* zinc-blende CdSe (F-43m): WC volume per atom 28.0 Å³ per atom [observed: CdSe (P63mc): volume 28.05 Å³/atom (diffraction)]
* RuFe5Pt2 (Cmmm, No. 65), under +2.25% shear between [100] and [010]: r2SCAN meta-GGA net spin moment 2.10 μ_B/atom
* Al3GaN4 (Pm-3m), at 8 GPa: PET-OMat-S (machine-learned potential) (remark: without LO-TO splitting) ω_max(Γ) 689 1/cm
* BaSr2Co2O6 (I4/mmm, No. 139): PBE+U maximum site-projected spin moment 2.840 μ_B
* Sr2RuNbO6 (I4/m, No. 87), (001)-plane biaxial strain: -4.5%, cell clamped out of plane: optB88-vdW theoretical E_gap 0.00 eV
* V2Pt3SSe9 (P3m1, No. 156): optB88-vdW net spin moment 0.17 μ_B/atom
* TeMoO6, ultrathin sheet, at the lattice parameters of WMoO6: GGA-PBEsol (remark: doubtful) conduction band minimum below the vacuum level 8.03 eV
* TiAu2 (I4/mmm, No. 139), -0.8% isotropic strain within the (001) plane: r2SCAN meta-GGA min. optical phonon freq. at Γ (imag. as negative) 118.2 1/cm
* KLaRu2O6 (I-42m, No. 121), -0.75% isotropic strain within the (001) plane: MACE-MPA-0 (machine-learned potential) strain energy Es 0.800 meV atom⁻¹, average in-plane normal stress (+ tensile, − compressive) -1.367 GPa
* MgZn2O3 (P63mc): BLYP heat of formation -2.08 eV per atom
* In6As (R-3m, No. 166): PET-OMAD-S (machine-learned potential) volume per atom 32.7 Å³ per atom
* ordered In0.5Ga0.5S (P-6m2, No. 187): LDA (VWN) theoretical E_gap 0.81 eV